First-principles data

a (11-20)-oriented InGaAsSb surface (R3m, #160) (4.4 Å thick) was studied in PBEsol+D3, where its theoretical direct gap E_g,dir equals 1.524 eV. a (010)-oriented Nb2O5 surface (Pmmn, #59) (19.5 Å thick) was studied in HSE06@PBE, where its theoretical direct gap E_g,dir equals 3.888 eV. As measured, bulk Nb2O5 (orthorhombic, Pbam) has a band gap of 3.5 eV. A thin (110)-oriented layer of KCl (thickness ≈ 9 Å, Rb substituted for the outermost K) was studied in HSE06@PBE, where its theoretical direct gap E_g,dir equals 5.606 eV. Within HSE06@PBE, ZnTe (P6422, #181) is found to have a theoretical direct gap E_g,dir of 1.280 eV. When ZnTe (cubic, F-43m) is measured, the band gap is 2.26 eV (300 K). a (11-20)-oriented RbO3Br surface (R3m, #160) (6.1 Å thick) was studied in DFT (PBEsol), where its theoretical direct gap E_g,dir equals 4.424 eV. ordered Al0.25Ga0.75N (Cm, #8) was studied in HSE06@PBE, where its theoretical direct gap E_g,dir equals 3.489 eV. In experiments on Al0.25Ga0.75N (alloy, P63mc), the band gap is 3.95 eV (film, 106 nm, 300 K, spectroscopic ellipsometry). SrCd2As2 (P-3m1, #164) was studied in DFT (PBEsol), where its theoretical direct gap E_g,dir equals 0.193 eV. Within DFT-LDA, a nanosheet of ordered Sn0.5Ge0.5Se (Pmc21, #26) (1-layer-thick film) is found to have a theoretical direct gap E_g,dir of 1.115 eV.